Simulation summary

crystal; symmetry; case; measured; theory; remark; result
Mn2FeGe(100) surface; No. 40; 6.2 Å film; -; DFT-PBEsol; doubtful; "density of states within about 0.2 eV of the Fermi level 1.074 states/eV per atom; spin polarisation near the Fermi level -14.08 %; largest spin moment on one atom 2.310 μB"
manganese selenide(001) surface; No. 225; 12.8 Å film; -; DFT (LDA); -; "density of states within about 0.2 eV of the Fermi level 0.702 states/eV per atom; spin polarisation near the Fermi level -38.08 %; largest spin moment on one atom 3.756 μB"
GeSc2Se2Te2(010) surface; No. 44; 14.2 Å film; -; DFT-PBEsol; -; ionization energy 4.83 eV
NbZrO4; No. 115; neutral oxygen vacancy (V_O) (10-fold site), 24-atom cell, from the pure elements; -; MACE-MPA-0 (machine-learned potential); -; formation energy 5.34 eV
Fe2CoPd; P4/mmm; -; -; PET-OMat-S (machine-learned potential); -; elastic constant C44 90.05 GPa
CdCr2S4; I41/amd; -; CdCr2S4 (normal cubic spinel, Fd-3m): ordered moment = 3 μB (single crystal, for Cr, 2 K, SQUID magnetometry); DFT-PBE; -; largest spin moment on one atom 2.923 μB
Cu3AgBr4; No. 215; -; -; GFN1-xTB (tight binding); -; mean electron effective mass 0.43 m_e
ordered Ge0.5Si0.5O2; No. 113; antimony atom occupying a germanium lattice site (Sb_Ge), 1 in 4; -; DFT (LDA); -; "lattice constant a 4.338 Å; lattice constant c 5.687 Å; mean distance from the doped site to its 6 nearest neighbours 2.036 Å; change in volume per atom 5.743 %"
LiCrRu2; No. 225; nickel atom occupying a ruthenium lattice site (Ni_Ru), 1 in 16; -; DFT (r2SCAN); -; density of states within about 0.4 eV of the Fermi level 0.671 states/eV per atom
ScTiN2; No. 123; aluminum atom occupying a scandium lattice site (Al_Sc), 1 in 8; -; optB88-vdW; doubtful: it includes the strain energy of another functional's geometry; substitution energy 1.95 eV
SrPtIn2; Cmcm; (001) surface, 4.0 Å film; -; DFT-PBE; doubtful; density of states within about 0.2 eV of the Fermi level 1.115 states/eV per atom
HfTi2(100) surface; No. 12; 4.8 Å film; -; DFT-PBEsol; -; density of states within about 0.2 eV of the Fermi level 1.642 states/eV per atom
Ta3NbSe16I2; No. 22; -; -; DFT-PBEsol; -; energy of mixing from Ta2Se8I and Nb2Se8I in the I422 structure -0.836 meV/atom
rock-salt hafnium nitride; -; oxygen atom occupying a nitrogen lattice site (O_N), 1 in 16; -; DFT-PBEsol; -; density of states within about 0.4 eV of the Fermi level 0.289 states/eV per atom
TlInHf2O6; Amm2; -; -; PBE0@PBE; -; calculated band gap 4.52 eV
ordered In0.5Ga0.5(110) surface; No. 221; 10.0 Å film; -; DFT (r2SCAN); -; surface energy 0.33 J/m2